Simulation summary

* triclinic SiSn in P1, neutral Sn-site vacancy (site 4 of 4), Si-rich case, periodic cell with 32 atoms: DFT (LDA) defect formation energy 1.25 eV
* monoclinic Hf2CoNi2PtSi4 in Cm: DFT-PBE (remark: doubtful: it includes the strain energy of another functional's geometry) enthalpy of mixing ΔH_mix from the Cm end members Hf2CoNi3Si4 and Hf2CoPt3Si4 -1.968 meV per atom
* TaSnS2Se2 in P3m1, Cl substituting for Se (next to 3 Ta), 25% Cl: PBE+D3(BJ) lattice parameter a 3.565 Å, unit-cell edge length c 11.91 Å, average distance from the dopant site to its 3 nearest neighbors 2.621 Å, volume change per atom -0.168 %
* orthorhombic cerium iron nickel silicide (CeFeNiSi) in Cmcm, (001) face, 6.0 Å thick film: PET-OMat-S (machine-learned potential) E_surf 1.68 J/m^2
* tetragonal Ni-Ru compound NiRu(110) slab in P4/mmm, 9.0 Å thick film: DFT-PBEsol density of states within about 0.2 eV of the Fermi energy 1.540 states/eV per atom
* PtTe2, (10-10) film, about 10 Å thick, with Se for the outermost Te: DFT-PBEsol electron work function 5.30 eV
* tetragonal sodium iron arsenide in P4/nmm: DFT-PBEsol lattice parameter a 3.870 Å, unit-cell edge length c 6.871 Å, crystal density 4.964 g/cc, nearest-neighbor distance averaged over all atoms 2.529 Å, minimum nearest-neighbour distance 2.317 Å [experimental value: a = 3.949, c = 7.04 Å (tetragonal, powder, diffraction)]
* K3RbCd4Cl12 in Im-3m: DFT-PBE volume 28.9 A^3/atom